First-principles data

SevenNet-0 (machine-learned potential) run on VNbO4 (Cmmm, #65) finished: V/N = 11.7 A^3/atom
PBEsol run on hexagonal tungstia (P6/mmm, #191) finished: V/N = 15.0 A^3/atom; vs expt.: volume = 14.99 Å³/atom (diffraction)
PBEsol run on Na3LiNb4N8 (R-3m) finished: V/N = 11.5 A^3/atom
Stillinger-Weber (force field) run on Cd2Zn6SeS5Te2 (Cmm2) finished: V/N = 23.6 A^3/atom
EAM (force field) run on TaW3 (Cmmm, #65) finished: V/N = 16.3 A^3/atom
PBE run on Ga3NAs2 (Cm, #8) finished: V/N = 19.1 A^3/atom
MACE-MPA-0+D3(BJ) (machine-learned potential) run on In9Ga3Se9TeS2 (P31m) finished: V/N = 28.6 A^3/atom
rigid-ion Morse (force field) run on α-quartz germanium(IV) oxide finished: V/N = 16.6 A^3/atom; vs expt.: volume = 13.53 Å³/atom (diffraction)
MACE-MPA-0 (machine-learned potential) run on ordered CuS0.5Se0.5 (P3m1, #156) finished: V/N = 18.7 A^3/atom
MACE-MPA-0 (machine-learned potential) run on ordered In1.5Ga0.5NAs (Cmm2, #35) finished: V/N = 20.4 A^3/atom
MACE-MPA-0 (machine-learned potential) run on CaCu5-type LaCo5 (P6/mmm) finished: V/N = 14.6 A^3/atom; vs expt.: volume = 14.96 Å³/atom (diffraction)
PET-OMat-S (machine-learned potential) run on Ti4CN3 (P4/mmm, #123) finished: V/N = 9.8 A^3/atom
LDA run on rocksalt stannous selenide finished: V/N = 25.5 A^3/atom; vs expt.: volume = 27.27 Å³/atom (diffraction)
PBEsol run on Cu3Al2 (C2/m, #12) finished: V/N = 12.5 A^3/atom
LDA run on α-tin(II) oxide (P4/nmm, #129) finished: V/N = 16.7 A^3/atom; vs expt.: volume = 17.46 Å³/atom (diffraction)
PET-OMat-S (machine-learned potential) run on ordered BeZn2Te1.5Se1.5 (Cm, #8) finished: V/N = 24.3 A^3/atom
PET-OMAD-S+D3(BJ) (machine-learned potential) run on ordered CdSe0.4Te0.6 (Cm, #8) finished: V/N = 30.5 A^3/atom
MACE-MPA-0 (machine-learned potential) run on RhAl3 (P4/mmm, #123) finished: V/N = 15.2 A^3/atom
PET-MAD-S 1.6 (machine-learned potential) run on GaAlN2 (R3m) finished: V/N = 10.9 A^3/atom
PBEsol run on AlVSe4 (C2, #5) finished: V/N = 25.2 A^3/atom
r2SCAN run on Pd6InPb (P4/mmm, #123) finished: V/N = 16.5 A^3/atom
r2SCAN run on Si3Ge3N8 (Pm) finished: V/N = 11.3 A^3/atom
r2SCAN run on Co3Ni2Si10 (C2/m, #12) finished: V/N = 12.6 A^3/atom
PBEsol run on TiCoSi (P-62m, #189) finished: V/N = 12.6 A^3/atom